First-principles data

Co3Al3Si4 (Im-3m) by DFT-r2SCAN → formation energy from the elements -0.35 eV per atom
Ag3SbSe2S2 (C2) by r²SCAN+rVV10 → shear elastic modulus 12 GPa, Young's modulus 33 GPa
Hf3ZrO8 (I-42m) by DFT-HSE06 → calculated Eg (direct) 6.19 eV, calculated band-gap energy (incl. SOC) 6.16 eV
(110) LiBH3 surface (C2/m) by DFT-r2SCAN → ionization energy 6.02 eV
(100) AgAl5S8 surface (F-43m) by DFT-r2SCAN → surface energy σ 0.42 J m⁻²
(11-20) LiAgI2 surface (P3m1) by DFT-r2SCAN → ionization energy 6.21 eV
monoclinic gadolinium molybdate by r²SCAN+U → bulk modulus K 74 GPa
CoMnV4O12 (C2) by r²SCAN+U → volume 13.7 Å^3/atom
ScFeAl (Amm2) by DFT-r2SCAN → maximum local magnetic moment 2.53 μB, magnetization 0.41 T, absolute value of the spin polarization at EF 16 %, magnetic energy difference ΔE = E_other − EFM (lowest-energy other order) 4 meV per magnetic atom
C14H12O3N4 (P21) by G0W0 with the Bethe-Salpeter equation (from r²SCAN) → lowest direct exciton energy (G0W0+BSE) 2.58 eV, calculated Eb of the optical-gap exciton 1.33 eV, S1 exciton binding energy on the G₀W₀ band structure 1.33 eV
HgCd4S5 (R3m) by DFT-r2SCAN → weight loss as sulfur in the first decomposition step 4.0 %
Mn2CoGe (Imm2) by DFT-r2SCAN → net spin moment 0.00 Bohr magnetons per atom [lab value: Mn2CoGe (F-43m): saturation moment per atom 0.7475 μB (polycrystal, 5 K, SQUID)]
In2TeSe (P-6m2) by r²SCAN+rVV10 → net spin moment 0.00 Bohr magnetons per atom
BaMn2F6 (P-31m) by r²SCAN+U → formation energy from the elements -3.35 eV per atom
Cu13Ga2 (P-1) by DFT-r2SCAN → bulk modulus K 154 GPa
InGeSe3 (R-3) by r²SCAN+rVV10 → formation energy from the elements -0.52 eV per atom